Calculated properties

formula & symmetry & functional & volume [Å³ per atom] & expt. \\
\hline
Ga3AlAs4 & Cm & DFT-LDA & 22.3 & - \\
orthorhombic GeS & Pnma & rev-vdW-DF2 & 20.8 & volume 20.48 Å³/atom (diffraction) \\
HfTa3Nb2N6 & Cm & GGA-PBE & 11.0 & - \\
Al4AsSb3 & P-43m & r²SCAN & 27.7 & - \\
NaLi$_3$Cl$_4$ & Pm$\bar{3}$m & DFT-LDA & 16.9 & - \\
Ga4SbAs3 & P-43m & PET-OMat-S (machine-learned potential) & 25.3 & - \\
CrSiTe3 & R-3 & PBE+D3(BJ) & 26.2 & - \\
CaCu$_5$ & P6/mmm & vdW-DF-cx & 14.7 & - \\